{"compound": "CrYSeO6", "space_group": "P-31c, trigonal", "system": "T = 600 K", "method": "r2SCAN+U", "third-order anharmonic force in classically sampled thermal configurations as a percent of the harmonic force": 17, "% of heat-carrying phonon scattering from 4ph processes": 7, "percentage contribution of tunneling to thermal conductivity": 8}
{"compound": "IrSi3P3", "space_group": "P21, monoclinic", "method": "r2SCAN + SOC", "intrinsic conductivity per unit relaxation time (σ/τ) along the best-conducting principal axis at T = 900 K [×10¹⁸ per Ω m s]": 0.0012, "undoped electrical conductivity over relaxation time along the second principal axis at 900 K [×10¹⁸ per Ω m s]": 0.00052, "undoped electrical conductivity over relaxation time along the third principal axis at 900 K [×10¹⁸ per Ω m s]": 0.00024}
{"compound": "MgSbAsO6", "space_group": "P-31c, trigonal", "method": "DFT (r2SCAN)", "mass-specific isochoric heat capacity at 298 K [kJ/(kg K)]": 0.492}
{"compound": "Se2F", "space_group": "P1, triclinic", "method": "r2SCAN and r2SCAN+rVV10", "frequency of the highest polar LO mode [1/cm]": 491}
{"compound": "KH4C2PO6", "space_group": "P21, monoclinic", "method": "DFT (r2SCAN)", "highest lattice vibrational frequency [1/cm]": 3113, "arithmetic mean of the phonon frequencies [1/cm]": 865, "Debye temperature from the first moment of the phonon density of states [K]": 1659, "width of the widest forbidden frequency range between phonon bands [1/cm]": 752, "vibrational zero-point energy [meV per atom]": 160.8, "mass-specific isochoric heat capacity at 298 K [kJ/(kg K)]": 0.873}
{"compound": "Ag3SiP7", "space_group": "P21/m, monoclinic", "system": "electron carriers", "method": "HSE06 + SOC", "Seebeck coefficient (1e+18 cm⁻³ doping, 900 K) [μV/K]": -554, "Seebeck coefficient (1e+19 cm⁻³ doping, 900 K) [μV/K]": -435, "Seebeck coefficient (1e+20 cm⁻³ doping, 900 K) [μV/K]": -246, "Seebeck coefficient (1e+21 cm⁻³ doping, 900 K) [μV/K]": -90}
{"compound": "InSiS3", "space_group": "C2/m", "method": "r2SCAN+rVV10", "remark": "without LO-TO splitting", "highest optical phonon frequency at Γ [1/cm]": 581}
{"compound": "PrSr2SbO6", "space_group": "P21/c, monoclinic", "system": "T = 600 K", "method": "DFT (r2SCAN)", "third-order anharmonic force in classically sampled thermal configurations as a percent of the harmonic force": 21, "% of heat-carrying phonon scattering from 4ph processes": 20, "percentage contribution of tunneling to thermal conductivity": 39}
{"compound": "NiZr3O", "space_group": "Cmcm, orthorhombic", "system": "T = 300 K", "method": "DFT (r2SCAN)", "remark": "metallic, and in good metals electrons carry most of the heat; the lattice part leaves out scattering by electrons, so may be too high", "carrier thermal conductivity at 300 K according to the Wiedemann–Franz law [W m-1 K-1]": 11, "lattice contribution to the thermal conductivity along a within one grain of size 100 nm [W m-1 K-1]": 6.1, "b-axis lattice thermal conductivity of a single 100 nm grain [W m-1 K-1]": 3.5, "intragrain lattice thermal conductivity along c for a grain size of 100 nm [W m-1 K-1]": 4.8}
{"compound": "Cu2SrSiSe4", "space_group": "I222, orthorhombic", "method": "r2SCAN + SOC", "remark": "The undoped crystal's own electrons and holes change the coefficient by 10 μV/K or more up to 10¹⁸ per cm³ at 900 K, and the second set's often at heavier doping and lower temperature too. Those values hang on the gap, and on giving electrons and holes the same relaxation time. r2SCAN usually makes a gap too narrow. HSE06 gives these bands a gap of 1.31 eV", "equilibrium electron-hole pair density of the undoped crystal at 300 K [cm^-3]": 2.2e+13, "equilibrium electron-hole pair density of the undoped crystal at 600 K [cm^-3]": 3.7e+16, "equilibrium electron-hole pair density of the undoped crystal at 900 K [cm^-3]": 5.9e+17}
{"compound": "Ge", "space_group": "P43212", "system": "at 300 K", "method": "DFT (r2SCAN)", "third-order anharmonic force in classically sampled thermal configurations as a percent of the harmonic force": 17, "% of heat-carrying phonon scattering from 4ph processes": 6, "percentage contribution of tunneling to thermal conductivity": 0.00}
{"compound": "HP-V2O9P2", "method": "r2SCAN+U", "cell volume per atom [A^3/atom]": 11.4, "measured": "V2O9P2 (Pca21): volume 11.76 Å³/atom (120 K, diffraction)"}
{"compound": "TaLaO4", "space_group": "C2/c, monoclinic", "method": "DFT (r2SCAN)", "calculated minimum direct band gap [eV]": 4.80, "calculated electronic band gap Eg with SOC included [eV]": 4.63}
{"compound": "Re3TlSe4Cl2", "space_group": "P-1, triclinic", "system": "T = 300 K", "method": "r2SCAN+rVV10", "median heat-carrier speed in the most thermally conductive direction [km/s]": 1.2, "median phonon lifetime (heat-carrying modes, κ_max direction) [ps]": 8.0}
{"compound": "YMoN3", "space_group": "P21/m", "method": "DFT (r2SCAN)", "root-mean-square displacement of nitrogen atoms along a at 298 K [angstrom]": 0.085, "√⟨u_b²⟩ of N at 298 K [angstrom]": 0.074, "u_rms of N along c at 298 K [angstrom]": 0.090}
{"compound": "CaNi2FeP3O12", "space_group": "Imma, orthorhombic", "system": "T = 600 K", "method": "r2SCAN+U", "third-order anharmonic force in classically sampled thermal configurations as a percent of the harmonic force": 19, "% of heat-carrying phonon scattering from 4ph processes": 20, "percentage contribution of tunneling to thermal conductivity": 32}
{"compound": "CoTi4P6O24", "space_group": "R-3, rhombohedral", "system": "T = 600 K", "method": "r2SCAN+U", "median mean free path of heat-carrying phonons [nm]": 4.1, "median velocity of the phonons responsible for heat conduction [km/s]": 3.1, "κ-weighted median phonon relaxation time [ps]": 1.2}
{"compound": "NiAl2O4", "space_group": "P4122", "method": "hybrid DFT (HSE06)", "electronic part of the relative permittivity (εel)": 3.35, "index of refraction (n)": 1.83, "birefringence": 0.000, "reflectivity below the band gap": 0.086, "electronic polarisability [Å³ per formula unit]": 6.81, "measured": "NiAl2O4 (Fd-3m): refractive index 1.875 (at 589 nm)"}
{"compound": "ScCuSrTe2Se", "space_group": "Cmcm, orthorhombic", "method": "r2SCAN+rVV10", "root-mean-square displacement of selenium atoms along a at 298 K [angstrom]": 0.091, "√⟨u_b²⟩ of Se at 298 K [angstrom]": 0.097, "u_rms of Se along c at 298 K [angstrom]": 0.090}
{"compound": "ZrRb2F6", "space_group": "P-3m1, trigonal", "method": "DFT (r2SCAN)", "u_rms of Rb along c at 298 K [angstrom]": 0.147, "rms vibrational amplitude of rubidium in a direction perpendicular to c at 298 K [angstrom]": 0.140, "u_rms of Zr along c at 298 K [angstrom]": 0.118, "rms vibrational amplitude of zirconium in a direction perpendicular to c at 298 K [angstrom]": 0.107, "u_rms of F along c at 298 K [angstrom]": 0.170, "rms vibrational amplitude of fluorine in a direction perpendicular to c at 298 K [angstrom]": 0.171}
{"compound": "YSi3N5", "space_group": "P212121", "system": "at 600 K", "method": "DFT (r2SCAN)", "median mean free path of heat-carrying phonons [nm]": 10, "median velocity of the phonons responsible for heat conduction [km/s]": 3.4, "κ-weighted median phonon relaxation time [ps]": 3.4}
{"compound": "BeSnSb2", "space_group": "I-42d", "system": "electrons", "method": "HSE06 + SOC", "maximum power factor per unit relaxation time (PF/τ) at 300 K [×10¹⁰ W/(m K² s)]": 6.7, "maximum power factor per unit relaxation time (PF/τ) at 600 K [×10¹⁰ W/(m K² s)]": 26, "maximum power factor per unit relaxation time (PF/τ) at 900 K [×10¹⁰ W/(m K² s)]": 55}
{"compound": "GaBaAsO", "space_group": "P63mc, hexagonal", "system": "p-type carriers", "method": "r2SCAN + SOC", "largest ratio of power factor to scattering time at 300 K with a thermopower of at least 100 μV/K in magnitude [×10¹⁰ W/(m K² s)]": 4.1}
{"compound": "Ru2SbAs3", "space_group": "Pm, monoclinic", "method": "DFT (r2SCAN)", "elastic tensor component C46 [GPa]": -0.4}